{"formula": "L12 Fe3Ge", "case": "-1% uniaxial strain along [111]", "xc": "BEEF-vdW", "magnetic moment [μB per atom]": 1.64, "measured": "unstrained Fe3Ge (Pm-3m): net moment 1.65 μB/atom (by magnetisation measurements)"}
{"formula": "RbCrS2", "sg": "R3m, No. 160", "case": "+2% biaxial strain in the (10-10) plane, other dimensions held", "xc": "rVV10+U", "magnetic moment [μB per atom]": 0.75}
{"formula": "MnCo2AuN", "sg": "P4/mmm, No. 123", "xc": "PBEsol", "magnetic moment [μB per atom]": 1.15}
{"formula": "paramontroseite vanadium dioxide", "case": "+2% biaxial strain in the (001) plane", "xc": "HSE06", "magnetic moment [μB per atom]": 0.33}
{"formula": "MoFe8", "sg": "I4/mmm", "xc": "r2SCAN", "remark": "doubtful", "magnetic moment [μB per atom]": 2.05}
{"formula": "VCoSi", "sg": "P-62m, No. 189", "xc": "PBEsol", "magnetic moment [μB per atom]": 0.04}
{"formula": "MgMn2O3", "sg": "C2/m", "xc": "PBEsol+SOC", "magnetic moment [μB per atom]": 0.00}
{"formula": "MnAg2AuS4", "sg": "I-42m, No. 121", "case": "+0.5% biaxial strain in the (001) plane", "xc": "SCAN+rVV10", "magnetic moment [μB per atom]": 0.26}
{"formula": "ordered MoS0.5SeTe0.5", "sg": "P3m1, No. 156", "case": "on the lattice of Hf2SSe2Te", "xc": "r2SCAN", "magnetic moment [μB per atom]": 0.67}
{"formula": "trimanganese silicide", "sg": "Pm-3m, No. 221", "case": "on the lattice of Mn3Ge", "xc": "AM05", "magnetic moment [μB per atom]": 1.80}
{"formula": "Ba2MnTeO6", "sg": "Fm-3m", "xc": "TM", "remark": "not the ground state", "magnetic moment [μB per atom]": 0.50}
{"formula": "Nd2AuZnSi2", "sg": "P-6m2", "case": "at 4 GPa", "xc": "LDA (VWN)", "magnetic moment [μB per atom]": 1.18}